Simulation summary

Calculations on Mg3PbSe4 (space group Pm-3m) with SCAN yield an E_f of -1.10 eV atom⁻¹.
With r²SCAN, we obtain for ordered Ga₀.₅Al₀.₅N (space group P4/mmm) (ε_biax = -2.4% in the (001) plane) a computed bandgap of 1.67 eV.
Calculations on GaSrGeH (space group P3m1) (biaxially strained by +3% in the (0001) plane, cell otherwise fixed) with PET-MAD-S 1.6 (machine-learned potential) yield an E(ε) − E(0) of 14.66 meV/atom and an average of the two in-plane principal stresses (tension taken as positive) of 3.826 GPa.
With GGA-PBEsol, we obtain for Ca₂BaSb₂ (space group P3̄m1) an average volume per atom of 37.6 A^3/atom.
With PET-OMAD-S (machine-learned potential), we obtain for PbLu₃C (space group Pm3̄m) (lattice parameters set to Sc₃PbC values) a lowest zone-center optical phonon frequency (negative if imaginary) of 95.71 cm⁻¹.
Calculations on ZrTiC2 (space group P4/nmm) (2 + 2 superlattice) with WC yield an E_f of -0.87 eV atom⁻¹.
Calculations on defect chalcopyrite In₂CdSe₄ (space group I4̄) with GGA-PBEsol yield a G_Hill of 15.47 GPa, a VRH Young's modulus of 39.44 GPa, a single-crystal elastic constant C11 of 39.76 GPa, a single-crystal elastic constant C12 of 21.88 GPa, a single-crystal elastic constant C13 of 24.09 GPa and a single-crystal elastic constant C33 of 43.04 GPa.
Experiment gives NaNCO (R3m) at ambient pressure a volume of 13.93 Å³/atom (diffraction). Calculations on NaNCO (space group R3m) (at p = 5 GPa) with PET-MAD-S 1.6 (machine-learned potential) yield an average volume per atom of 12.1 A^3/atom.
In experiments on VAs (Pnma), the density is 6.28 g/cm³. With GGA-PBEsol, we obtain for VAs (space group P6₃/mmc) a density ρ of 7.119 g/cm^3, a mean distance to the closest neighbouring atom of 2.475 Å, a unit cell dimension a of 3.222 Å, a lattice parameter c of 6.532 Å and an average As-site bond length (6 nearest neighbors) of 2.475 Å.
With GGA-PBEsol, we obtain for AgCuSn2 (space group P-3m1) an incompressibility of 81 GPa.
Calculations on beta-SrCN2 (space group R-3m) with mBJ yield a hole effective mass (harmonic mean over directions) of 1.066 m0.
Calculations on TaHfC₂ (space group P4/nmm) (superlattice with a 2 + 2 repeat) with GGA-PBEsol yield an elastic Debye temperature θD of 583.3 K.
Experimentally, SrO (Fm-3m) has a volume of 17.18 Å³/atom (diffraction). With SCAN, we obtain for rock-salt SrO (space group Fm3̄m) an average volume per atom of 17.2 A^3/atom.
With WC, we obtain for Nb₂Ta (space group I4/mmm) a computed bandgap of 0.00 eV.
Calculations on FeAs₂ (space group Pnnm) with GGA-PBE (remark: doubtful: the gap is so narrow that the bands may be inverted) yield a hole effective mass (harmonic mean over directions) of 1.742 m0.
When NaBr (Fm-3m) is measured, a = 5.97 Å (298 K) and the density is 3.207 g/cm³ (single crystal). Calculations on rock-salt NaBr with GGA-PBEsol yield a unit cell dimension a of 5.916 Å, a density ρ of 3.301 g/cm^3, a mean distance to the closest neighbouring atom of 2.958 Å, a minimum distance from Br to its nearest neighbors of 2.958 Å and a maximum distance from Br to its first-shell neighbors of 2.958 Å.